| Compound | Symmetry | System | Method | Remark | Result | lab value |
|---|---|---|---|---|---|---|
| Cd3Se2Te | P31m | - | PET-OMAD-S (machine-learned potential) | - | mean atomic volume 30.1 Å³/atom | - |
| PtTi₄Al₅ | P4/m | +2.4% uniaxial strain along [001] | LDA (VWN) | - | DOS near EF (about ±0.2 eV) 0.623 states/eV per atom | - |
| CaRhF₆ | R3̄m | - | SevenNet-0 (machine-learned potential) | - | mean atomic volume 12.7 Å³/atom | - |
| SnGe₄S₅ | Immm | - | PET-MAD-S 1.6 (machine-learned potential) | without LO-TO splitting | maximum zone-center phonon frequency (no LO-TO splitting) 232 cm^-1 | - |
| Li₂GeO₃ | Cmc2₁ | - | DFT (PBEsol) | - | E_form -2.05 eV/atom | - |
| CoPt₂Pd₃ | R32 | - | DFT (PBEsol) | - | mean atomic volume 14.2 Å³/atom | - |
| C₂N₄O₄Se₃ | C2/c | - | HSE06+D3 | - | mean distance d_avg of the 2 nearest atoms from the Se site 1.771 angstrom | - |
| WMo₂O₈ | P3̄m1 | - | rev-vdW-DF2 | - | mean atomic volume 15.6 Å³/atom | - |
| CrPSe₄ | C2/m | - | rev-vdW-DF2 | - | DOS near EF (about ±0.2 eV) 0.522 states/eV per atom; spin polarization near the Fermi level 30.57 %; largest atomic spin magnetic moment 2.421 μ_B | - |
| Pt₅NiGeSi₂ | I4̄m2 | - | PET-OMat-S (machine-learned potential) | - | mean atomic volume 15.7 Å³/atom | - |
| Cu₃BiO₄ | I4̄2m | - | MACE-MPA-0 (machine-learned potential) | - | E_form -0.76 eV/atom | - |
| Ag2Te2Se | C2/m | -4.5% biaxial strain in the (001) plane, other dimensions held | M11-L | - | DOS near EF (about ±0.2 eV) 0.515 states/eV per atom | - |
| Cs₂PtTeO₆ | P3̄m1 | - | DFT (r2SCAN) | - | Voigt–Reuss–Hill shear modulus 14.26 GPa; Hill-averaged Young's modulus 37.95 GPa; C11 42.39 GPa; C12 19.18 GPa; C13 6.93 GPa; C33 260.8 GPa | - |
| rutile TaO₂ | - | -1.2% biaxial strain in the (110) plane | DFT (r2SCAN) | - | unit-cell edge length a 4.955 angstrom; unit-cell edge length c 2.818 angstrom; calculated density 10.22 g/cm^3; average nearest-neighbour interatomic distance 1.989 angstrom; min. O–1NN distance 1.975 angstrom; longest O bond length in the first coordination shell 2.079 angstrom | unstrained TaO2 (tetragonal, P42/mnm): a = 4.709, c = 3.065 Å, density 10 g/cm³ (298 K) |
| Y₅Zr₃N₈ | R3̄m | - | DFT (r2SCAN) | - | mean atomic volume 13.5 Å³/atom | - |
| Ni₅Au₂Sn | I4/mmm | - | hybrid DFT (HSE06) | - | DOS near EF (about ±0.2 eV) 0.309 states/eV per atom | - |
| K₅CoSeO₂ | P4/mmm | - | DD-r²SCANH | - | magnetic moment per atom 0.22 μ_B/atom | - |
| C₁₆H₄F₆P₂S₂ | P1̄ | - | rVV10 | doubtful: the cell isn't fully relaxed | compression modulus 17 GPa | - |
| Co₄Cu₃ | R3̄m | - | DFT (PBEsol) | - | mean atomic volume 10.8 Å³/atom | - |
| pyrite IrO₂ | - | -3% biaxial strain in the (001) plane | DFT (PBEsol) | - | DOS near EF (about ±0.4 eV) 0.604 states/eV per atom; total energy per atom referenced to zero strain 28.22 meV atom⁻¹; half-trace of the in-plane stress tensor (compression negative) -15.38 GPa | - |
| Fe5Co3 | I4/mmm | - | DFT (PBEsol) | - | DOS near EF (about ±0.2 eV) 0.475 states/eV per atom; spin polarization near the Fermi level -32.76 %; Voigt–Reuss–Hill shear modulus 112.8 GPa; Hill-averaged Young's modulus 289.5 GPa; C11 397.3 GPa; C12 100.1 GPa | - |
| TlAgMnSnCl₆ | R3 | - | DFT (LDA) | - | largest atomic spin magnetic moment 4.170 μ_B | - |
| NiSbSn | R3̄m | - | PET-OMat-S (machine-learned potential) | - | minimum optical phonon frequency ω_min at the Γ point (imaginary modes negative) 62.85 cm^-1 | - |
| TiMn₂In | P4/mmm | - | DFT (PBEsol) | doubtful; without LO-TO splitting | maximum zone-center phonon frequency (no LO-TO splitting) 286 cm^-1 | - |
| Ba3SrNi4O8 | Imm2 | +0.5% uniaxial strain along [001] | hybrid DFT (HSE06) | - | calculated direct band gap 2.907 eV | - |
| Cs₆RbKHg₄P₄ | Cm | - | DFT (PBEsol) | - | calculated density 4.169 g/cm^3; average nearest-neighbour interatomic distance 2.940 angstrom; unit-cell edge length a 10.85 angstrom; lattice parameter b 16.40 angstrom; unit-cell edge length c 8.883 angstrom; lattice angle β of the conventional cell 111.3 deg | - |
| Nb₄Ga₄BiSb₃ | I4mm | - | DFT (PBEsol) | - | DOS near EF (about ±0.4 eV) 0.498 states/eV per atom | - |
| orthorhombic WP | - | - | AM05 | - | DOS near EF (about ±0.2 eV) 0.404 states/eV per atom | - |
| W | Pm3̄n | - | GFN1-xTB (tight binding) | - | mean atomic volume 17.7 Å³/atom | volume 16.42 Å³/atom (diffraction) |
| defect chalcopyrite CoGa₂S₄ | - | spins up-up-down | PBE0 | - | calculated bandgap 3.53 eV | - |
| CrB | P63/mmc | - | DFT (PBEsol) | - | mean atomic volume 8.9 Å³/atom | CrB (Cmcm): volume 8.55 Å³/atom (diffraction) |
| Be2Si2P3Bi | C2 | - | PET-OMAD-S (machine-learned potential) | - | E_form -0.15 eV/atom | - |